formula, space group, case, functional, calculated band gap [eV], lab value
pentacene, P-1, at 2 GPa, SCAN+rVV10, 0.32, "C22H14 (P-1) at ambient pressure: optical gap 1.78 eV (10 K, reflectance and transmission)"